When GdMn2Si2 in I4/mmm is calculated with PBEsol, the volume is 15.3 Å³ per atom. When CoGa2 in P4/mmm is calculated with r²SCAN, the volume is 14.6 Å³ per atom. We ran WC on Rb2AlGaSe3S in P1 and found that its volume is 30.7 Å³ per atom. When UV2O6 in P-31m is calculated with PBEsol, the volume is 11.2 Å³ per atom. We ran SevenNet-0 (machine-learned potential) on Rb2OsO2F4 in C2/m and found that its volume is 17.1 Å³ per atom. When Pt5NiGe3 in Amm2 is calculated with PET-OMat-S (machine-learned potential), the volume is 15.3 Å³ per atom. When La2IrAg in R-3m is calculated with r2SCAN+SOC, the volume is 29.0 Å³ per atom. When Pt2B in P63/mmc is calculated with PET-OMat-S (machine-learned potential), the volume is 13.0 Å³ per atom. When Ba2As5P in Cm is calculated with HSE06, the volume is 27.5 Å³ per atom. When Hf3Co2Si3 in Cmcm is calculated with HSE06, the volume is 15.0 Å³ per atom. We ran PBEsol on Ba2CaGa2P4 in C2/m and found that its volume is 24.2 Å³ per atom. When RbTlS in P3m1 is calculated with r²SCAN, the volume is 34.5 Å³ per atom. When Zn2Cd3STe4 in Cm is calculated with PBEsol (remark: doubtful: it relaxed to a cell whose proportions differ from the given one's by over 8%), the volume is 29.4 Å³ per atom. We ran r²SCAN on CaBi2O4 in C2/m and found that its volume is 17.3 Å³ per atom. When IrIn2O6 in Pnnm is calculated with r2SCAN+D3(BJ), the volume is 13.0 Å³ per atom. We ran PBEsol on SrNi5P2 in Immm and found that its volume is 13.3 Å³ per atom. In the lab, FeN (F-43m) shows a volume of 9.99 Å³/atom (diffraction). When gamma''-iron mononitride is calculated with MACE-MPA-0 (machine-learned potential), the volume is 9.7 Å³ per atom. When Au4Cu2LiZn2 in C2/m is calculated with HSE06, the volume is 15.1 Å³ per atom. We ran r²SCAN on V4InC2As in P-6m2 and found that its volume is 12.5 Å³ per atom. Experimentally, MgGeO3 (C2/c) has a volume of 10.88 Å³/atom (293 K, diffraction). When magnesium metagermanate (MgGeO3) in P2_1/m is calculated with MACE-MPA-0+D3(BJ) (machine-learned potential), the volume is 12.3 Å³ per atom. We ran r²SCAN on Ca2AuP in Cm and found that its volume is 27.0 Å³ per atom. We ran HSE06 on Hg2SrZnO4 in P2/m and found that its volume is 16.7 Å³ per atom. When NdAlGe2 in P-3m1 is calculated with PBEsol, the volume is 21.4 Å³ per atom. When LuAuIn in P-62m is calculated with r²SCAN, the volume is 21.7 Å³ per atom.